Calculated properties

PBEsol predicts that Sc4Zn3Al [R-3m] has an energy of formation of -0.41 eV per atom.
In the lab, SbF3 (Ama2) at ambient pressure shows an optical gap of 4.3 eV (UV-vis-NIR absorption edge). LDA predicts that SbF3 [Ama2] (P = 0.5 GPa) has a calculated band gap of 4.35 eV.
LDA predicts that Ti4SnGeAs2Te4 [I-42m] has a volume of 19.4 Å³ per atom.
SOGGA11 gives BaAu3 [R-3m] a volume of 27.5 Å³ per atom.
r²SCAN gives ZrAuCu4 [F-43m] (+1.6% (111) biaxial strain, out-of-plane dimension fixed) (remark: without LO-TO splitting) a top optical phonon of 307 cm⁻¹.
r2SCAN+D3(BJ) gives InOCl [Pmmn] a lowest optical phonon at the zone centre (negative if imaginary) of 82.98 cm⁻¹, a mean lattice thermal conductivity at 300 K of 7.095 W/(m K) and a mean lattice thermal conductivity at 300 K with a single isotope of each element of 7.187 W/(m K).
r²SCAN predicts that chalcopyrite BeGeN2 ((001)-plane biaxial strain: +2.4%) has a strain normal to the (001) plane of -1.928 %.
HSE06 predicts that MgRhPdZn [F-43m] has an energy of formation of -0.74 eV per atom.